Computed values

HSE06 hybrid DFT gives AsP [No. 160] a theoretical band gap of 0.00 eV. Experimentally, AsP (alloy, Cmce) has a band gap of 0.23 eV (FTIR absorption). SCAN gives a neutral Al vacancy (site 3 of 5) in WMoAl10 [P312] (36-atom cell) a density of states within about 0.4 eV of the Fermi level of 0.262 states/eV per atom. PET-OMAD-S (machine-learned potential) predicts that Si has a volume of 20.1 Å³/atom. When it is measured, the volume is 20.02 Å³/atom (300 K, diffraction). revPBE+D3(BJ) gives a (010)-cut slab of Ga$_2$Se$_3$ (with a thickness of about 12 Å) an ionization potential of 5.27 eV. PET-OMat-S (machine-learned potential) predicts that RuCuAl4 [I422] has a shear modulus (Hill average) of 30.23 GPa, a Young's modulus (Hill average) of 80.03 GPa, an elastic constant C11 of 113.1 GPa, an elastic constant C12 of 105.4 GPa, an elastic constant C13 of 24.70 GPa and an elastic constant C33 of 149.3 GPa. r2SCAN meta-GGA gives the neutral N interstitial in Al$_8$CuCoRu$_2$ [No. 123] (cell size N$_{atoms}$ = 24) a density of states within about 0.4 eV of the Fermi level of 0.292 states/eV per atom. PBE+D3(BJ) predicts that SbSeI [No. 62] has a theoretical widest gap near the Fermi level of 1.335 eV and a theoretical gap between filled and empty levels of 1.335 eV. Measurements on SbSeI (Pnma) find a band gap of 1.61 eV (SbSI type). revPBE+D3(BJ) gives the (11$\bar{2}$0) surface plane of ZnGaInO$_4$ [No. 160] (film thickness 5.0 Å) an ionization potential of 5.70 eV.